Calculated properties

1. AgCu6 in Immm, No. 71: DFT-PBEsol (remark: without LO-TO splitting) highest phonon wavenumber at q = 0 (without LO–TO splitting) 247 cm^-1
2. Ba2Ag4SbAs3 in P-4m2: DFT (r2SCAN) cell parameter a 4.618 Å, c-axis lattice parameter 11.41 Å
3. Y6Cu4AgAu in I4/mmm, No. 139: DFT (r2SCAN) average volume per atom 21.6 Å^3/atom
4. Cr3Si-type Mo3Sn, gallium on the molybdenum site, 1 in 24: HISS mean density of states in a window of roughly ±0.4 eV centred on E_F 0.422 states/eV per atom
5. hexagonal diamond Si in P6_3/mmc, No. 194: M05 theoretical largest energy gap near the Fermi level 2.355 eV, theoretical energy gap between occupied and unoccupied states 2.355 eV [observed: band gap 1.2 eV (4-layer polytype, optical transmission)]
6. Hf5Ru4Co in P4/mmm, No. 123, (1 0 1) face, 9.4 Å film: DFT (r2SCAN) E_vac − E_F 3.59 eV
7. Na2SrSnI6 in R3, No. 146, neutral sodium vacancy (site 1 of 2), 40-atom cell: DFT-PBEsol total spin magnetic moment of the cell 0.952 μB, maximum spin magnetic moment on a single atom 0.052 μB
8. WMoSSe3 in Pmm2, No. 25, chlorine on the sulfur site, 1 in 8: HSE06+D3(BJ) theoretical energy gap between occupied and unoccupied states 0.625 eV, total spin magnetic moment of the cell 1 μB, maximum spin magnetic moment on a single atom 0.463 μB
9. SrGe2O5 in P-1: MACE-MPA-0 (machine-learned potential) Debye temperature from elastic constants 400.3 K
10. Cs3KS2 in P-4m2, neutral Cs vacancy (site 1 of 3), 24-atom cell, from the pure elements: DFT-PBEsol formation enthalpy 2.44 eV
11. Sc2CuC2 in C2/m: DFT (r2SCAN) mean density of states in a window of roughly ±0.4 eV centred on E_F 0.401 states/eV per atom
12. Ga5Al3Sb8 in Cm, No. 8, neutral antimony vacancy (site 7 of 8), 48-atom cell, from the pure elements: SG4 (remark: doubtful: it includes the strain energy of another functional's geometry) formation enthalpy 2.72 eV
13. SrPtAuSn2 in P4/nmm, (100) surface, 7.0 Å film: DFT (r2SCAN) nearest-neighbor distance averaged over all atoms 2.831 Å, separation of the film's two opposite outermost atomic planes 5.166 Å, shortest nearest-neighbor distance 2.615 Å
14. Zn2Ge3O8 in C2/m, No. 12: hybrid DFT (HSE06) shortest nearest-neighbor distance 1.847 Å
15. CaCuBi in Pnma, (010) surface, 6.9 Å film: HISS theoretical band-gap energy 0.50 eV
16. Mg2YAs2 in P-3m1, No. 164: r2SCAN+D3(BJ)+SOC (remark: doubtful: it includes the strain energy of another functional's geometry) formation enthalpy -1.06 eV/atom